Calculations on KGaTe2 (I-42d, no. 122) with PBEsol yield a calculated lowest direct band-gap energy E_dir of 1.340 eV.

Calculations on In3Al2P5 (R3m) with DD-r2SCANH yield a calculated lowest direct band-gap energy E_dir of 2.204 eV. Experiment gives In3Al2P5 (alloy, P63mc) a band gap of 2.23 eV (nanostructure, 300 K, photoluminescence).

Calculations on C3H3BrN2O3 (P21/m, no. 11) (under 6 GPa pressure) with HSE06+D3 yield a calculated lowest direct band-gap energy E_dir of 3.803 eV.

Calculations on thortveitite-type indium germanate with r²SCAN yield a calculated lowest direct band-gap energy E_dir of 2.684 eV. Measurements on it find a band gap of 4.43 eV.